Computed values

intermetallic RaCd2Bi2 (space group #164)
functional: PBEsol
lowest ω_opt(Γ) (< 0 if imaginary): 27.76 1/cm

ordered Ba0.5Sr0.5As (space group #187), on the lattice of BaCaAs2
functional: PBEsol
density of electronic states g(E) within roughly 0.2 eV on either side of the Fermi level: 0.101 states/eV per atom

monoclinic zinc tungstate
functional: PBEsol
lowest ω_opt(Γ) (< 0 if imaginary): 87.32 1/cm

SnPb5S5Te (space group #156)
functional: TM
density of electronic states g(E) within roughly 0.4 eV on either side of the Fermi level: 0.083 states/eV per atom

Mn3Si (space group Pm-3n), on the lattice of Mo3Si
functional: HSE06
density of electronic states g(E) within roughly 0.2 eV on either side of the Fermi level: 0.410 states/eV per atom
spin polarization near the Fermi level: -58.09 %
maximum spin magnetic moment on a single atom: 3.928 μ_B
expt.: unstrained Mn3Si (Fm-3m): ordered moment 1.72 μB (single crystal, for Mn, single-crystal neutron diffraction)

Ti2NbAl9 (space group Fmmm)
functional: PET-MAD-S 1.6 (machine-learned potential)
bulk modulus B: 106 GPa

intermetallic TiCuAl5 (space group #123)
functional: PBEsol
E_f: -0.22 eV per atom

intermetallic BaAg2Sn3 (space group #191)
functional: HSEsol
elastic stiffness coefficient c33: 115.1 GPa
elastic stiffness coefficient c44: 13.04 GPa
Hill-averaged Poisson ratio: 0.329
longitudinal sound velocity v_l (polycrystalline): 3.384 km/s
v_t (polycrystal): 1.707 km/s
elastic Debye temperature θ_D: 192.4 K